Benchmark for Hg(CN)2 (I-42d)

### Density
| source | value | notes |
|---|---|---|
| measured | 4 g/cm³ | - |
| measured | 3.996 g/cm³ | tetragonal, 298 K |
| measured | 4.02 g/cm³ | single crystal |
| r2SCAN+D3(BJ) | 4.189 g/cm³ | calculated |
| r2SCAN+D4 | 4.15 g/cm³ | calculated |
| HSE06+D3 | 4.016 g/cm³ | calculated |
| r2SCAN+rVV10 | 4.28 g/cm³ | calculated |

### Volume
| source | value | notes |
|---|---|---|
| measured | 20.90 Å³/atom | diffraction |
| measured | 20.64 Å³/atom | diffraction |
| HSE06+D3 | 20.89 Å³/atom | calculated |
| PET-OMAD-S+D3(BJ) (machine-learned potential) | 20.13 Å³/atom | calculated |
| r2SCAN+D4 | 20.2 Å³/atom | calculated |
| rVV10 | 20.34 Å³/atom | calculated |
| HSE06+D3(BJ) | 20.31 Å³/atom | calculated |
| r2SCAN+D3(BJ) | 19.87 Å³/atom | calculated |
| r2SCAN+rVV10 | 19.6 Å³/atom | calculated |
| optPBE-vdW | 21.22 Å³/atom | calculated |

### Highest zone-center phonon (calculated without LO-TO splitting)
| source | value | notes |
|---|---|---|
| measured | 2194 cm⁻¹ | infrared spectroscopy |
| rVV10 | 2188 cm⁻¹ | calculated |
| HSE06+D3(BJ) | 2319 cm⁻¹ | calculated |
| r2SCAN+rVV10 | 2259 cm⁻¹ | calculated |
| r2SCAN+D3(BJ) | 2266 cm⁻¹ | calculated |
| PET-OMAD-S+D3(BJ) (machine-learned potential) | 2227 cm⁻¹ | calculated |